DFT results

With HSE06+D3, we obtain for Bi3Al3W2S13 [P312] a V/N of 22 A^3/atom. With r2SCAN+D4, we obtain for Sb8Te [R3] a V/N of 32 A^3/atom. With r2SCAN+rVV10, we obtain for Cs2LiCuMg2Te4 [C222] a V/N of 32 A^3/atom. With r2SCAN+rVV10, we obtain for MgBr2 (magnesium bromide) [P42/nmc] a V/N of 31 A^3/atom. With r2SCAN+D4, we obtain for BiO2 (bismuth dioxide) [C2/c] a V/N of 14 A^3/atom. Experimentally, it has a volume of 13.98 Å³/atom (diffraction). With r2SCANh, we obtain for Cd3Zn4Al4Se12 [P1] a V/N of 25 A^3/atom. Calculations on Ra5Hg4Sb2 [P-3m1] with r2SCAN+D4 yield a V/N of 45 A^3/atom. Calculations on SrZn15SeS15 [Pmn21] with r2SCANh yield a V/N of 21 A^3/atom. With r2SCAN, we obtain for Mg4ZnS5 [P21] a V/N of 22 A^3/atom. With r2SCAN+U, we obtain for BaSr11Fe8O24 [Cm] a V/N of 14 A^3/atom. With r2SCAN, we obtain for PrNbO4 (praseodymium niobate) [C2/c] a V/N of 14 A^3/atom. With r2SCAN, we obtain for β-magnesium molybdate [C2/m] a V/N of 13 A^3/atom. As measured, it has a volume of 13.23 Å³/atom (293 K, diffraction). With r2SCAN, we obtain for Al2BN3 [Cmc21] a V/N of 9 A^3/atom. Calculations on Ti7Hg3C6 [P-3m1] with r2SCAN yield a V/N of 13 A^3/atom. Calculations on MgCd2ZnO4 [Imma] with HSE06 yield a V/N of 11 A^3/atom. With r2SCAN, we obtain for CsAuSn15Te15 [P1] a V/N of 34 A^3/atom. With r2SCAN, we obtain for NiSc3O6 [P-1] a V/N of 11 A^3/atom. Calculations on GeSe (germanium selenide) [Pmmn] with r2SCAN+rVV10 yield a V/N of 27 A^3/atom. As measured, GeSe (Pnma) has a volume of 22.57 Å³/atom (diffraction). Calculations on ScMoO3 [R-3] with r2SCAN+U yield a V/N of 12 A^3/atom. Calculations on ScZr4Ge3 [I4/mcm] with r2SCAN yield a V/N of 20 A^3/atom. Calculations on Cd2Zn2PS2Br [P2221] with r2SCANh yield a V/N of 24 A^3/atom. With r2SCAN, we obtain for Mn3V3O8 [P-1] a V/N of 11 A^3/atom. With r2SCAN, we obtain for ThNiGe [P63/mmc] a V/N of 20 A^3/atom. With r2SCAN, we obtain for Al6C3N2 [R-3m] a V/N of 11 A^3/atom. As measured, it has a volume of 11.08 Å³/atom (diffraction). With r2SCAN+rVV10, we obtain for Cs2PrTe2Br [P-3m1] a V/N of 43 A^3/atom. Calculations on hexagonal GST [P-3m1] with r2SCAN+rVV10 yield a V/N of 30 A^3/atom. With r2SCAN+rVV10, we obtain for Bi2In13Se21 [P-3] a V/N of 26 A^3/atom. Calculations on HgCd4Te5 [R3m] with HSE06+D3 yield a V/N of 34 A^3/atom. Calculations on Na4P2Se6 [P-1] with r2SCAN+rVV10 yield a V/N of 26 A^3/atom. Calculations on BaAgScSe3 [Cmcm] with r2SCAN yield a V/N of 26 A^3/atom. Calculations on NaLiMgTe2 [P3m1] with optB86b-vdW yield a V/N of 28 A^3/atom. With revTPSS, we obtain for orthorhombic platinum silicide [Pnma] a V/N of 15 A^3/atom. In the lab, it shows a volume of 14.79 Å³/atom (diffraction).